| Formula | Space group | Case | Method | Remark | Result | measured |
|---|---|---|---|---|---|---|
| TiSi3O8 | P3m1, no. 156 | +1.5% isotropic strain within the (10-10) plane | GLLB-SC | doubtful | conduction-band effective mass 6.77 m0 | - |
| NbTi3Si2Ge2 | Pmmm | - | GGA-PBE | - | average volume per atom 15.8 Å³/atom | - |
| SnTiBa2O6 | Amm2, no. 38 | uniaxial strain ε = +0.8% along [100] | GGA-PBEsol | doubtful | hole effective mass (harmonic mean over directions) 1.115 m0 | - |
| Hf2CSn MAX phase | P63/mmc | - | GGA-PBE | - | electronic density of states near the Fermi level (within about 0.2 eV) 0.382 states/eV per atom | - |
| AuGaF4 | Cmmm | - | PBE+D3(BJ) | - | calculated bandgap 0.30 eV | - |
| MoWS2Te2 | P-6m2, no. 187 | pressure: 6 GPa | LDA | without LO-TO splitting | highest Γ-point phonon frequency 419 cm⁻¹ | - |
| InSc2N3 | Immm, no. 71 | - | r²SCAN | doubtful: it includes the strain energy of another functional's geometry | heat of formation -1.43 eV/atom | - |
| TaCu3Se2S2 | Cmm2, no. 35 | - | GGA-PBE | - | calculated bandgap 1.70 eV | - |
| MoTe2 | P21/m | +1% uniaxial strain along [010], other dimensions held | rev-vdW-DF2 | - | electronic density of states near the Fermi level (within about 0.4 eV) 0.385 states/eV per atom; E_strain 0.710 meV atom⁻¹; σ_uniaxial (tensile > 0) 1.125 GPa | - |
| Ge2ZrTiO6 | R3m, no. 160 | - | LDA | doubtful: it includes the strain energy of another functional's geometry | structural energy difference relative to the Pmm2 form -114.1 meV atom⁻¹ | - |
| ordered Mg0.25Zn0.75O | Cm, no. 8 | - | GW (G0W0@PBEsol) | - | calculated bandgap 2.73 eV | Mg0.25Zn0.75O (alloy, wurtzite, P63mc): band gap = 3.8 eV (film, 300 K, optical absorption) |
| Sn3TiS5Se3 | P3m1, no. 156 | uniaxial strain ε = -2.4% along [1-100] | PBE+D3(BJ) | - | lattice constant a 3.597 Å; c-axis length 23.61 Å; mass density 4.956 g/cm^3; d_min(Sn–first shell) 2.548 Å; longest Sn bond length in the first coordination shell 2.675 Å; average lateral strain 0.617 % | - |
| w-boron nitride | - | - | RPBE | - | heat of formation -1.29 eV/atom | formation enthalpy = -263.2 kJ/mol, or -1.364 eV/atom (powder, 298.15 K, fluorine bomb calorimetry) |
| MnCoPdNi | Pmmm | -3% biaxial strain in the (100) plane | GGA-PBE | - | longest Mn bond length in the first coordination shell 2.630 Å; (100) out-of-plane strain 3.923 % | - |
| Al8P4Sb3As | R3m, no. 160 | -4.5% isotropic strain within the (0001) plane | LDA | doubtful: it includes the strain energy of another functional's geometry | E_strain 32.84 meV atom⁻¹ | - |
| iron(II) selenide | Cmme, no. 67 | pressure: 1 GPa | rev-vdW-DF2 | - | net spin moment 0.00 μ_B/atom | - |
| WNb3C4 | Pm-3m, no. 221 | - | revPBE | doubtful | electronic density of states near the Fermi level (within about 0.2 eV) 0.384 states/eV per atom | - |
| ordered PbGe0.5Si2.5 | Cm, no. 8 | - | revPBE | - | electronic density of states near the Fermi level (within about 0.2 eV) 0.096 states/eV per atom | - |
| bismuth(III) telluride | - | sheet | GGA-PBEsol | - | valence band maximum below the vacuum level 5.35 eV | - |
| C2Si3O10 | C2, no. 5 | - | MACE-MPA-0 (machine-learned potential) | - | bulk modulus K 30 GPa | - |
| CuPt-ordered In0.5Ga0.5Sb | - | - | PBEsol+D3(BJ) | doubtful | electronic density of states near the Fermi level (within about 0.2 eV) 0.024 states/eV per atom | - |
| MoSnS4 | P3m1, no. 156 | pressure: 4 GPa | AM05 | - | electronic density of states near the Fermi level (within about 0.2 eV) 0.200 states/eV per atom | - |
| Li2TiO3 | C2/c | -2.4% biaxial strain in the (001) plane | PBEsol+U | - | calculated bandgap 2.84 eV | - |
| ruthenium diphosphide | Pnnm, no. 58 | fixed FeP2 cell | r²SCAN | - | calculated bandgap 0.33 eV | unstrained RuP2 (Pnnm): optical gap = 0.8 eV (298 K) |